C16H26FeSe2Si2 (P-1): calculated and measured properties

Volume
- calculated, r²SCAN+rVV10: 10.07 Å³/atom
- measured: 10.76 Å³/atom (200 K, diffraction)